First-principles data

Within SCAN+rVV10, As1 In1 O3 (Pna2_1, #33) is found to have a calculated lowest direct band-gap energy E_dir of 2.969 eV.

C5H3ClN2O2 (P1) (at 6 GPa) was studied in LDA, where its calculated lowest direct band-gap energy E_dir equals 2.090 eV.

Au1 Sc1 Te2 (R-3m, #166) was studied in GW (G₀W₀@HSE06), where its calculated lowest direct band-gap energy E_dir equals 2.080 eV.

Within GLLB-SC, ilmenite-type MgTiO3 (-4.5% uniaxial deformation along [0001]) is found to have a calculated lowest direct band-gap energy E_dir of 5.892 eV. Experimentally, unstrained MgTiO3 (geikielite, R-3) has a band gap of 3.7 eV.

Within TASK, ordered Sn0.25Ge0.5Si0.25S2 (P-4, #81) (same cell size and shape as SnGe2SiSe8) is found to have a calculated lowest direct band-gap energy E_dir of 3.295 eV.

Within HSE, VFeSb (F-43m) (at 2.5 GPa) is found to have a calculated lowest direct band-gap energy E_dir of 2.097 eV.

Within HSE, Hf1 O2 (Pca2_1, #29) (-2% (100) biaxial strain) is found to have a calculated lowest direct band-gap energy E_dir of 6.294 eV. Experiment gives unstrained Hf1 O2 (monoclinic, P21/c) a smallest direct gap of 5.61 eV (powder, 300 K, diffuse reflectance).

ordered Ga0.8Al0.2P0.8Sb0.2 (Imm2, #44) ((001)-plane biaxial strain: -3%, cell clamped out of plane) was studied in HSE, where its calculated lowest direct band-gap energy E_dir equals 1.244 eV, its strain-induced change in total energy equals 24.03 meV atom⁻¹ and its mean in-plane stress (negative in compression) equals -6.242 GPa.

Within DD-RSH-CAM, LiNbO3-type ZnTiO3 (+0.8% uniaxial deformation along [1-100]) is found to have a calculated lowest direct band-gap energy E_dir of 5.891 eV. Measurements on unstrained ZnTiO3 (R-3) find a band gap of 3.1 eV.

Within CAM-B3LYP, Al1 Cl2 I1 (C2/m, #12) is found to have a calculated lowest direct band-gap energy E_dir of 7.835 eV.

Within HSE, ordered In0.2Ga0.4Al0.4P (Imm2, #44) is found to have a calculated lowest direct band-gap energy E_dir of 2.145 eV.

Within AM05, Ag2 Cl6 Pb1 Sr1 (R-3, #148) (under 3 GPa pressure) is found to have a calculated lowest direct band-gap energy E_dir of 3.386 eV.